Calculated properties

| Crystal | Symmetry | Case | Functional | V/N [Å3/atom] | experimental value |
|---|---|---|---|---|---|
| rhombohedral Na2CuSnCl6 | #146 | at 1 gigapascals | r2SCAN | 23.1 | - |
| rhombohedral Hf2AlN | #160 | - | MACE-MPA-0 (machine-learned potential) | 15.7 | - |
| tetragonal ordered ZnS0.25Se0.25Te0.5 | #115 | - | SevenNet-l3i5 (machine-learned potential) | 25.6 | - |
| tetragonal Co2AuSn | #123 | - | LDA | 13.7 | - |
| cubic CdIn7 | #225 | - | LDA | 24.0 | - |
| tetragonal ordered RhIn0.2Al0.8 | #123 | - | PET-OMat-S (machine-learned potential) | 14.2 | - |
| B8AsP3Sb4 | C2 | - | r2SCAN | 14.8 | - |
| triclinic C8H12O4 | #2 | - | PBEsol+D3(BJ) | 7.6 | volume 8.54 Å³/atom (298 K, diffraction) |
| tetragonal YSc2InN | #123 | (100)-plane biaxial strain: +3% | MACE-MPA-0 (machine-learned potential) | 20.2 | - |
| Rb2Al2Se3S | P1 | at 2 GPa | HSE06 | 28.6 | - |
| monoclinic C12Br8N4S2 | #12 | - | rVV10 | 18.2 | - |
| orthorhombic Hf2Pt3Cu3 | #47 | at 3 gigapascals | r2SCAN | 15.0 | - |
| C2Cl4N3P | Cmcm | -0.75% biaxial strain in the (010) plane | rVV10 | 18.8 | - |
| rhombohedral CdBeSSe | #160 | - | PBEsol | 20.7 | - |
| Ga5NPAs3 | Cm | at 2 GPa | GFN1-xTB (tight binding) | 20.4 | - |
| monoclinic CoIn2Si2 | #12 | - | r2SCAN | 17.3 | - |
| Fe2P-type Pt2Ge | - | - | HISS+SOC | 15.1 | - |
| trigonal molybdenum(VI) fluoride (MoF6) | #162 | at 1 gigapascals | rev-vdW-DF2 | 13.7 | MoF6 (Pnma) at ambient pressure: volume 14.21 Å³/atom (diffraction) |
| orthorhombic AgCu4CoSn2 | #25 | (010)-plane biaxial strain: -1% | SevenNet-l3i5 (machine-learned potential) | 14.8 | - |
| tetragonal RbMgCuTe2 | #119 | uniaxially strained by +1% along [110] | PET-OMAD-S (machine-learned potential) | 29.0 | - |
| hexagonal WC | P-6m2 | -3% uniaxial strain along [11-20] | HSE06 | 10.1 | unstrained WC (P-6m2): volume 10.32 Å³/atom (diffraction) |
| tetragonal CaZrN2 | #129 | - | PBEsol | 15.8 | - |
| orthorhombic Sr2ZrSnO6 | #25 | - | PBEsol | 13.8 | - |
| LiGaS2 | Fdd2 | - | PBEsol | 20.1 | LiGaS2 (Pna21): volume 20.01 Å³/atom (diffraction) |
| tetragonal Sc5Ru4In | #123 | - | r²SCAN-L | 17.7 | - |
| C10H9BrClNO2 | P21 | - | r²SCAN+rVV10+SOC | 10.3 | volume 10.69 Å³/atom (110 K, diffraction) |
| orthorhombic Zr2WGe6 | #21 | - | r2SCAN | 16.9 | - |
| hexagonal RhRu7 | #187 | at 10 gigapascals | GFN1-xTB (tight binding) | 15.0 | - |
| FrAgCu2S2 | C2/m | - | PBEsol | 28.4 | - |
| orthorhombic MnNi5Cu6 | #71 | at 3 gigapascals | PBEsol | 10.8 | - |
| orthorhombic lanthanum vanadium trioxide (LaVO3) | #74 | - | r2SCAN | 12.1 | LaVO3 (Pnma): volume 12.08 Å³/atom (diffraction) |
| tetragonal Ti3Cu4 | #139 | - | EAM (force field) | 14.4 | volume 13.86 Å³/atom (diffraction) |